First-principles data

Calculations on MnCo3Ga4 [No. 123] with PET-OMat-S (machine-learned potential) yield a Hill shear modulus of 65.00 GPa, a VRH Young's modulus of 170.1 GPa, an elastic stiffness constant C11 of 234.9 GPa, an elastic stiffness constant C12 of 91.98 GPa, an elastic stiffness constant C13 of 127.9 GPa and an elastic stiffness constant C33 of 170.9 GPa.
With DFT-r2SCAN, we obtain for an iron-on-manganese substitution in stannite-type CuMn2InSe4 (1 out of 8) a total spin magnetic moment of the cell of 1 Bohr magnetons and a maximum local spin moment of 4.353 Bohr magnetons.
Calculations on a neutral argon interstitial defect in InGa3Al2N6 [No. 156] (36-atom supercell, referenced to the pure elements) with revTPSS (remark: doubtful: it includes the strain energy of another functional's geometry) yield an E_f of 6.92 eV.
Calculations on the Ni2AgCuIn2 (11-20) surface [No. 156] (d_slab = 6.5 Å) with TM (remark: doubtful: it includes the strain energy of another functional's geometry) yield a specific surface energy of 1.37 J m⁻².
Calculations on the (001) surface of Cs2MoO2S2 [C2/c] (8.7 Å film) with DFT-HSE06 yield a calculated smallest direct gap of 3.606 eV.
With DFT-r2SCAN, we obtain for a sulfur-on-selenium substitution in a sheet of TeSe2 (1 out of 24) an E_vac − E_CBM of 3.72 eV.
Calculations on Zn3In [No. 63] with DFT-HSE06 yield a mean density of states in a window of roughly ±0.2 eV centred on EF of 0.231 states/eV per atom.
Calculations on a niobium-on-iridium substitution in CrIr3 [No. 221] (1 out of 24) with DFT-PBEsol yield an energy of substitution of 0.02 eV.
Calculations on an arsenic-on-tellurium substitution (next to 1 Cd and 3 Zn) in CdZn2Te3 [No. 36] (1 out of 18) with DFT-HSE06 (remark: doubtful: a missing or small moment may come from starting with too little spin, or none) yield a calculated width of the largest electronic gap close to EF of 1.886 eV.
With DFT-HSE06, we obtain for a cadmium-on-bismuth substitution (site 1 of 2) in BiTaO4 [No. 2] (1 out of 4) a lattice parameter a of 5.465 angstrom, a cell parameter along the b axis of 7.787 angstrom, a c-axis lattice parameter of 7.654 angstrom, an average distance from the dopant site to its 7 nearest neighbors of 2.461 angstrom and a volumetric strain based on volume per atom of -2.634 %.
Calculations on the HfNi7As2 (100) surface [No. 139] (d_slab = 5.6 Å) with DFT-PBEsol yield a specific surface energy of 1.89 J m⁻².
Calculations on Ag2Te3 [Immm] with PET-OMAD-S (machine-learned potential) yield a Hill shear modulus of 10.97 GPa, a VRH Young's modulus of 30.73 GPa, a Voigt-Reuss-Hill Poisson ratio ν_VRH of 0.401, a speed of sound (longitudinal, polycrystalline) of 3.038 km/s, a transverse acoustic velocity vT in polycrystalline form of 1.236 km/s and a Debye temperature (elastic) of 137.7 K.
With DFT (LDA), we obtain for a neutral magnesium vacancy (site 1 of 2) in MgSnSb [No. 1] (24-atom host supercell) a calculated E_gap (HOMO-LUMO) of 0.000 eV.
With DFT-r2SCAN, we obtain for a neutral oxygen vacancy (next to 4 Ca) in Ca2Sb2O7 [No. 227] (44-atom supercell, referenced to the pure elements) an E_f of 5.02 eV.
With DFT-r2SCAN, we obtain for V substituting for Ge in α-PbO2-type GeO2 [Pbcn] (1 in 8) a lattice parameter a of 4.326 angstrom, a cell parameter along the b axis of 5.326 angstrom, a c-axis lattice parameter of 4.797 angstrom, an average distance from the dopant site to its 6 nearest neighbors of 1.919 angstrom and a volumetric strain based on volume per atom of 0.912 %.
Calculations on the IrBi2 (001) surface [No. 12] (d_slab = 5.8 Å) with DFT-HSE06 yield a calculated bandgap of 0.00 eV. When bulk IrBi2 (phase not stated) is measured, the band gap is 0 eV (a metal, no gap).
With DFT-HSE06, we obtain for the IrCoNi2Al4 (100) surface [No. 107] (d_slab = 10.0 Å) an electron work function of 5.00 eV.
Calculations on a neutral rhodium-on-indium antisite defect in RhPd2In4 [No. 139] (28-atom supercell, referenced to the pure elements) with DFT-r2SCAN yield an E_f of 0.69 eV.
Calculations on YPd2Zn4 [No. 136] with DFT-r2SCAN yield a lattice parameter a of 7.356 angstrom and a c-axis lattice parameter of 4.289 angstrom.
Calculations on InRhO3 perovskite with DFT-HSE06 yield a calculated bandgap of 2.22 eV.
With DD-RSH-CAM, we obtain for an arsenic-on-boron substitution in chalcopyrite CuBS2 (1 out of 10) a calculated width of the largest electronic gap close to EF of 1.925 eV and a calculated E_gap (HOMO-LUMO) of 1.925 eV. When CuBS2 (I-42d) is measured, the optical gap is 3.61 eV (at an unstated temperature, by diffuse reflectance, on a powder).
With DFT-PBEsol, we obtain for U3Au3Sn4 [No. 220] (remark: not the ground state) a mean density of states in a window of roughly ±0.4 eV centred on EF of 2.177 states/eV per atom, a spin polarization near the Fermi level of 76.65 % and a maximum local spin moment of 1.712 Bohr magnetons.
Calculations on BaIrRh2In4 [No. 12] with r2SCAN+SOC yield a calculated bandgap of 0.00 eV.
Calculations on a gallium-on-iron substitution (15-fold site) in eta-Fe5Si3 (1 out of 20) with DFT-r2SCAN yield an energy of substitution of 1.05 eV.